Simulation summary

[DFT (PBEsol)] MoCrC2 [P63/mmc]: formation energy per atom = 0.0 eV per atom
[DFT (PBEsol)] In4PAsSb2 [R3m]: lattice parameter along the a axis = 4.424 angstrom, unit-cell edge length c = 43.39 angstrom, calculated density = 5.479 g cm⁻³, average nearest-neighbour interatomic distance = 2.671 angstrom
[PET-OMat-S (machine-learned potential)] FeCoPtNi [Pm], -1.5% uniaxial strain along [100]: cell volume per atom = 12 Å^3/atom
[DFT (PBEsol)] SrBiS2F, isolated sheet: effective mass of electrons = 0.10 m0
[r2SCAN meta-GGA] BaHg2Si2Te7 [Pc] (remark: doubtful: it includes the strain energy of another functional's geometry): formation energy per atom = -0.4 eV per atom
[DFT-LDA] β-nickel monoaluminide, 1.5 GPa: cell volume per atom = 11 Å^3/atom [experiment: NiAl (Pm-3m) at ambient pressure: volume = 11.96 Å³/atom (diffraction)]
[MACE-MPA-0 (machine-learned potential)] barium hafnium titanium oxide Ba3HfTi2O9 [Amm2], +2% strain along the [001] axis, no transverse cell relaxation: strain energy = 2.889 meV atom⁻¹, uniaxial tensile stress (negative in compression) = 3.197 GPa
[PBE0@PBE] cesium yttrium gold chloride Cs2YAuCl6 [Fm-3m], same cell size and shape as Rb2YAuCl6: calculated energy gap = 4.2 eV
[DFT (PBEsol)] gallium aluminum nitride GaAl3N4 [P3m1], -1.5% equibiaxial strain in (0001): reciprocal of the direction-averaged inverse hole effective mass = 0.679 m0, strain energy = 7.142 meV atom⁻¹, mean biaxial stress (tension positive) = -7.161 GPa
[DFT (PBEsol)] Fe5Pt3Ni4 [Pm], +2.4% biaxial strain in the (001) plane: lattice parameter along the a axis = 5.271 angstrom, b = 3.717 angstrom, unit-cell edge length c = 8.031 angstrom, calculated density = 12.21 g cm⁻³, average nearest-neighbour interatomic distance = 2.526 angstrom, d_min(Fe–first shell) = 2.471 angstrom
[LDA (VWN)] cadmium sulfide [P-6m2] (remark: doubtful: it includes the strain energy of another functional's geometry): total energy per atom referenced to the wurtzite (B4) structure = 291.5 meV atom⁻¹
[HSE06@PBE] ZnWO4 [P2/c], +3% shear strain between [100] and [010]: calculated energy gap = 4.7 eV
[r2SCAN meta-GGA] gallium manganese oxide Ga2MnO5 [Cmcm]: largest single-site spin moment (m_max) = 2.900 Bohr magnetons
[DFT (PBE)] rhombohedral Sb [R-3m], -0.75% uniaxial strain along [0001] (remark: without LO-TO splitting): highest-frequency Γ mode without LO–TO splitting = 144 cm-1 [experiment: unstrained Sb (rhombohedral beta-phase (grey arsenic type), R-3m): highest zone-centre phonon = 149.2 cm⁻¹ (Raman spectroscopy)]
[DFT (PBE)] NaLiNb2O6 [R3], +2% biaxial strain in the (0001) plane: effective mass of electrons = 1.14 m0
[r2SCAN meta-GGA] Ga4Al2P5As [Pmm2]: effective mass of electrons = 0.37 m0
[r2SCAN meta-GGA] zirconium tantalum tungsten silicide ZrTaW2Si8 [C222], ε_[100] = -3%, uniaxial: density of states N(E) averaged over approximately E_F ± 0.4 eV = 0.347 states/eV per atom
[AM05] intermetallic TaMnGa2 [Cmmm] (remark: doubtful: it includes the strain energy of another functional's geometry): formation energy per atom = -0.1 eV per atom
[DFT (PBE)] CoNiSi4 [P4/mmm], -1.2% biaxial strain in the (001) plane: cell volume per atom = 13 Å^3/atom
[DFT (PBE)] In2Ga2SeTe3 [Fmm2]: cell volume per atom = 30 Å^3/atom
[DFT (PBE)] hafnium zirconium titanium nitride Hf2ZrTi2N5 [Cm], -2.4% equibiaxial strain in (010) (remark: doubtful): strain energy = 26.23 meV atom⁻¹
[rSCAN] lead mercury magnesium telluride Pb3HgMgTe5 [R3m], 6 GPa: cell volume per atom = 29 Å^3/atom
[DFT-LDA] Mg2SnSiN4 [I-4], +1.5% equibiaxial strain in (100) (remark: doubtful): reciprocal of the direction-averaged inverse hole effective mass = 1.065 m0
[DFT (PBE)] rubidium potassium chloride RbKCl2 [P4/mmm], +1.5% strain along the [100] axis, no transverse cell relaxation: ε_s = 6
[PET-OMAD-S (machine-learned potential)] PbNb2O6 [R3], +1% biaxial strain in the (0001) plane: strain energy = 1.649 meV atom⁻¹, mean biaxial stress (tension positive) = 1.894 GPa
[DFT-LDA] MoPtSe2Te2, isolated sheet, same cell size and shape as ZrPtSe2Te2 (remark: doubtful): electron work function = 4.8 eV
[GFN1-xTB (tight binding)] W3SnSSe7 [P3m1], -2.4% biaxial strain in the (0001) plane, other dimensions held (remark: doubtful: it relaxed to a cell whose proportions differ from the given one's by over 8%): density of states N(E) averaged over approximately E_F ± 0.4 eV = 0.202 states/eV per atom, strain energy = 12.99 meV atom⁻¹, mean biaxial stress (tension positive) = -4.022 GPa
[HSE06@PBE] Ge2N2O [Cmc21], under biaxial strain of -3.6% in the (100) plane, other dimensions fixed: calculated energy gap = 4.2 eV
[DFT (PBEsol)] LiFeS2O8 [C2/m], +1.5% equibiaxial strain in (100): cell volume per atom = 12 Å^3/atom
[DFT (PBE)] VB2C2 [Pbam]: lattice parameter along the a axis = 5.211 angstrom, b = 10.04 angstrom, unit-cell edge length c = 3.021 angstrom
[DFT (PBE)] Ta3NbAs3P [C2], under biaxial strain of +2.4% in the (001) plane, other dimensions fixed: average nearest-neighbour interatomic distance = 2.609 angstrom, d_min(As–first shell) = 2.623 angstrom, longest center-to-vertex distance in the As coordination polyhedron = 2.713 angstrom
[LDA (VWN)] platinum zinc antimonide PtZnSb3 [I4mm]: density of states N(E) averaged over approximately E_F ± 0.2 eV = 0.518 states/eV per atom